Calculated properties

When the neutral point defect In<sub>Ga</sub> in MgIn<sub>4</sub>Ga<sub>4</sub> [I4/mmm, #139] (27-atom simulation cell) is calculated with HISS, the near-Fermi-level density of states (DOS, window half-width ≈ 0.4 eV) is 0.351 states/eV per atom.
We ran r2SCAN on the point defect La<sub>Ti</sub> (6-fold site) in TiO [P-62m, #189] (substitution level 1/18) and found that its near-Fermi-level density of states (DOS, window half-width ≈ 0.4 eV) is 0.148 states/eV per atom.
When the point defect Sc<sub>Y</sub> in YPd<sub>5</sub>Sn [P4/mmm, #123] (x_Sc = 12.5%) is calculated with rMS-RPBEl, the near-Fermi-level density of states (DOS, window half-width ≈ 0.4 eV) is 0.235 states/eV per atom.
When V substituting for Si in B20 NiSi [P213] (1 in 16) is calculated with r2SCAN, the near-Fermi-level density of states (DOS, window half-width ≈ 0.4 eV) is 0.427 states/eV per atom.
We ran r²SCAN+D3(BJ)-ATM on a neutral C vacancy (next to 2 Hf, 1 Nb and 3 Ta) in HfTa4Nb2C7 [C2/m] (28-atom cell) and found that its near-Fermi-level density of states (DOS, window half-width ≈ 0.4 eV) is 0.318 states/eV per atom.
When Sr2Ni9Ga [Cmmm] is calculated with vdW-DF2, the near-Fermi-level density of states (DOS, window half-width ≈ 0.4 eV) is 1.264 states/eV per atom, the spin polarization ratio near the Fermi energy is -12.51 % and the highest spin moment of any atom is 0.234 Bohr magnetons.
When the neutral point defect Va<sub>Ag</sub> (site 3 of 4) in Ag<sub>7</sub>Cu<sub>2</sub> [C2/m, #12] (36-atom simulation cell) is calculated with HSE06, the near-Fermi-level density of states (DOS, window half-width ≈ 0.4 eV) is 0.239 states/eV per atom.
When the neutral point defect F<sub>i</sub> in PdTl<sub>2</sub>F<sub>5</sub> [P4/mmm, #123] (32-atom simulation cell) is calculated with r2SCAN (remark: doubtful: the k-mesh, or the interpolation on it, may be too coarse), the near-Fermi-level density of states (DOS, window half-width ≈ 0.4 eV) is 0.092 states/eV per atom.
When a neutral N vacancy in TiMoN [P4/nmm] (24-atom cell) is calculated with vdW-DF-C09, the near-Fermi-level density of states (DOS, window half-width ≈ 0.4 eV) is 0.537 states/eV per atom.
We ran r2SCAN on the neutral point defect Ga<sub>Cr</sub> in CrGaAl<sub>2</sub> [I4/mmm, #139] (32-atom simulation cell) and found that its near-Fermi-level density of states (DOS, window half-width ≈ 0.4 eV) is 0.318 states/eV per atom, its spin polarization ratio near the Fermi energy is 3.56 %, its net spin magnetisation per cell is 3.53 Bohr magnetons and its highest spin moment of any atom is 2.864 Bohr magnetons.
We ran PBEsol on Si substituting for Ga in θ-CuGa2 [P4/mmm] (12.5% Si) and found that its near-Fermi-level density of states (DOS, window half-width ≈ 0.4 eV) is 0.273 states/eV per atom.
We ran PBEsol on Fe<sub>2</sub>B [I4/mcm, #140] and found that its near-Fermi-level density of states (DOS, window half-width ≈ 0.4 eV) is 0.874 states/eV per atom, its spin polarization ratio near the Fermi energy is -4.79 % and its highest spin moment of any atom is 1.694 Bohr magnetons. As measured, Fe2B (I4/mcm) has an ordered moment of 1.9 μB (tetragonal CuAl2-type, for Fe).
When the point defect Ta<sub>Nb</sub> (site 1 of 2) in Nb<sub>2</sub>WMoS<sub>8</sub> [Pm, #6] (substitution level 1/4) is calculated with GFN1-xTB (tight binding), the near-Fermi-level density of states (DOS, window half-width ≈ 0.4 eV) is 0.606 states/eV per atom.
We ran TASK on the neutral point defect Sr<sub>Au</sub> in SrPd<sub>3</sub>Au<sub>2</sub> [P6/mmm, #191] (36-atom simulation cell) and found that its near-Fermi-level density of states (DOS, window half-width ≈ 0.4 eV) is 0.377 states/eV per atom.
When the point defect Ag<sub>Pd</sub> in Nb<sub>2</sub>Pd [P4/nmm, #129] (substitution level 1/8) is calculated with HSE06, the near-Fermi-level density of states (DOS, window half-width ≈ 0.4 eV) is 0.642 states/eV per atom.
When the point defect Pd<sub>Au</sub> (site 2 of 4) in Au<sub>9</sub>AgIn<sub>2</sub> [P4/mmm, #123] (substitution level 1/18) is calculated with MS-PBEl, the near-Fermi-level density of states (DOS, window half-width ≈ 0.4 eV) is 0.316 states/eV per atom.